DFT (r2SCAN) run on perovskite CsCaCl₃ finished: heat of formation = -2.62 eV per atom
the learned potential PET-OMat (on structures that it relaxed and DFT didn't) run on orthorhombic Li₅Co₃O₈ (space group F222), ion: Li, by: vacancy finished: Em for Li vacancy migration (ML potential) = 0.80 eV, ML-potential V_Li diffusion barrier E_mig for transport in all three directions = 1.00 eV
DFT (PBE) run on monoclinic Mg₂As₂O₅ (space group C2/c) finished: calculated Eg = 4.31 eV
DFT (r2SCAN) run on kagome Fe₃Sn₂ finished: maximum on-site magnetic moment = 2.64 μB, μ_0M_s = 1.04 T, magnitude of the spin polarisation of the Fermi-level density of states = 23 %, energy by which FM order is favored over the best competing order = 10 meV per magnetic atom; vs experiment: ordered moment = 2.02 μB (rhombohedral, for Fe, 4.2 K), net moment = 1.18 μB/atom (roughly, at 5 K)